Calculated properties

Formula & Symmetry & Case & Theory & Volume [Å³/atom] & expt. \\
\hline
MnPt & Pmma, No. 51 & - & r²SCAN & 15.1 & MnPt (P4/mmm): volume = 13.79 Å³/atom (diffraction) \\
NdNi4Cu & Cmmm, No. 65 & - & PET-OMat-S (machine-learned potential) & 14.2 & - \\
Cs2InCl5 & P4/mmm, No. 123 & -0.5% strain applied along the [100] axis & r²SCAN & 36.0 & - \\
Pb4SSe2Te & I-42m & - & TM & 40.0 & - \\
WTiS4 & P-6m2, No. 187 & - & LDA & 17.3 & - \\
NbWMoS6 & P3m1, No. 156 & - & LDA & 17.1 & - \\
ordered LaGe0.25Si0.75 & Pmm2, No. 25 & (001) plane strained biaxially by -1.5% & GGA-PBEsol & 24.5 & - \\
Y3IrAl3SnGe & P-6, No. 174 & -1.5% strain applied along the [11-20] axis & HSE06 & 20.4 & - \\
Zr5Te4 & I4/m, No. 87 & - & CHGNet 0.3.0 (machine-learned potential) & 25.8 & volume = 24.74 Å³/atom (293 K, diffraction) \\
Ru2RhNiAl4 & P4mm, No. 99 & - & TM & 12.9 & - \\
ZrPt3 & I4/mmm, No. 139 & - & LDA & 15.7 & ZrPt3 (Pm-3m): volume = 15.88 Å³/atom (diffraction) \\
Pd6Cu2B & Fm-3m, No. 225 & - & GGA-PBEsol & 13.5 & - \\
ordered Hf0.75Zr0.25Se2 & Pmmm, No. 47 & - & r²SCAN & 23.3 & - \\
ordered Cs0.75Na0.25Te & Immm, No. 71 & - & r²SCAN & 49.9 & - \\
Mo3Rh & Pm-3n, No. 223 & - & BEEF-vdW & 15.5 & - \\
Ti2InAl & P4/mmm & +1.6% biaxial strain in the (100) plane & r2SCAN+SOC & 17.9 & - \\
MnNi3Ga2 & P-3m1, No. 164 & parallel spin alignment & r²SCAN & 12.0 & - \\
CdMg4S2Se3 & I-4m2, No. 119 & - & r²SCAN & 25.2 & - \\
SnWS4 & P-4m2, No. 115 & - & r²SCAN & 20.7 & - \\
Sn2H7N3O2 & P-1 & - & rVV10 & 11.9 & - \\
Co3Sb & Pm-3m, No. 221 & - & revTPSS & 12.0 & - \\
CdAu5P & P4/mmm & - & OFR2 & 17.9 & - \\
Hf3PdCoPtAl3 & P-6, No. 174 & - & r²SCAN & 16.6 & - \\
MnFeZrGe2 & I-4m2 & at 6 GPa & GGA-PBEsol & 14.3 & - \\